At the r²SCAN+U level, Ni₁₀SnGeO₈(BO₃)₄ (P2₁/m, No. 11) shows a computed band gap with SOC of 3.36 eV. At the an estimate of Ce³⁺'s light (r²SCAN+U ΔSCF and a learned potential's force constants) level, lanthanum copper oxyselenide (P4/nmm, No. 129) shows an estimated ΔE_Stokes(Ce³⁺) of 0.25 eV and an estimated PL linewidth of each Ce(III) doublet component at T = 300 K of 199 meV. At the r2SCAN level, a (101̄1) slab of Ti₃Nb₂Ga₃ (P6₃/mcm, No. 193) shows an E_surf of 2.19 J m⁻². At the r2SCAN level, GdNiAl₄ (Cmcm, No. 63) shows a largest site-resolved magnetic moment of 7.13 μB, a net magnetization of 0.00 T, an abs(P(EF)) of 0.00 % and an E(lowest non-FM order) − E(FM) of -19 meV per magnetic atom.